First-principles data

PtCuPSe2 (Cmc2_1), in the unit cell of PtCuPS2 by HSE06 (remark: doubtful) => calculated bandgap 0.5 eV
Mg2ZrAu4Ge (P4/mmm) by r²SCAN+SOC => formation energy -0.4 eV per atom
TiGe (Imm2), on the lattice of SnGe by PBEsol => calculated bandgap 0.0 eV
ordered ZrTe0.25Se0.75 (I4mm) by PBEsol => bulk modulus B_0 69 GPa
Sc2PBi (P6_3/mmc), (11-20) in-plane biaxial strain of +1.5% by r2SCAN => mean atomic volume 23 Å3/atom
ordered Mg0.25Zn0.25Cd0.5S0.5Se0.5 (Pm) by r2SCAN => mean atomic volume 25 Å3/atom
CuNbO3 (R-3) by PBEsol (remark: doubtful) => mean clamped-ion dielectric constant 10.83, isotropically averaged refractive index n(λ → ∞) 3.291
Ba2AuIn3 (Cm), (001) in-plane biaxial strain of +1.5% by HSE06 => mean atomic volume 32 Å3/atom
Sr2RuRhSi2 (P-4m2) by PBEsol => density of states N(E) averaged over approximately E_F ± 0.2 eV 0.572 states/eV per atom, Hill-averaged shear modulus G_H 32.05 GPa, Hill Young's modulus E_H 74.63 GPa, single-crystal elastic constant C11 163.4 GPa, single-crystal elastic constant C12 53.05 GPa, single-crystal elastic constant C13 22.00 GPa
YOs2Si2 (I4/mmm) by MACE-MPA-0 (machine-learned potential) => mean atomic volume 17 Å3/atom
MgO (P3m1) by r2SCAN (remark: without LO-TO splitting) => ω_max(Γ) 685 cm⁻¹; vs experimental value: MgO (rocksalt, Fm-3m): highest zone-centre phonon = 396.5 cm⁻¹ (single crystal, 295 K, infrared reflectance)
Mg2C3 (Pnnm), -2.4% biaxial strain in the (001) plane by LDA => total energy per atom referenced to zero strain 8.851 meV per atom, average of the two in-plane principal stresses (tension taken as positive) -4.805 GPa
Ba2MgSe2Cl2 (I4/mmm) by r2SCAN => m_h* (harmonic average over directions) 0.700 mₑ
SrRuIrO6 (P312) by optB88-vdW => magnetic moment 0.1 Bohr magnetons per atom
Rb2SrIn (P4/mmm) by r²SCAN+SOC => formation energy 0.1 eV per atom
WTlOI3Br (Cm) by rVV10 => calculated bandgap 0.0 eV
BaLa2Ni (R3m) by PBEsol => mean atomic volume 35 Å3/atom
PtSSe (R-3m), +5.4% shear strain between [1-100] and [0001] by rVV10 (remark: without LO-TO splitting) => ω_max(Γ) 310 cm⁻¹
Cs3KLi2P2 (Pm), +3.38% shear strain between [001] and [010] by PBEsol (remark: doubtful) => mean clamped-ion dielectric constant 6.476, isotropically averaged refractive index n(λ → ∞) 2.545
ordered MoSb0.5P0.5 (Pmn2_1) by LDA (remark: doubtful: it includes the strain energy of another functional's geometry) => formation energy -0.2 eV per atom
Zr2Pt2GaSb (I-42d) by PBEsol => formation energy -1.0 eV per atom
Sc2ZrPd3 (Immm) by LDA => density of states N(E) averaged over approximately E_F ± 0.4 eV 0.644 states/eV per atom
Sc2SiO5 (Cmc21) by HSE06 => a 14.19 Å, lattice parameter b 4.991 Å, cell length c 5.187 Å, ρ 3.580 g cm⁻³, average nearest-neighbor distance 1.819 Å; vs experimental value: Sc2SiO5 (C2/c): density = 3.49 g/cm³
Ta2NbWMo2 (Cmmm) by HSE06 (remark: without LO-TO splitting) => ω_max(Γ) 249 cm⁻¹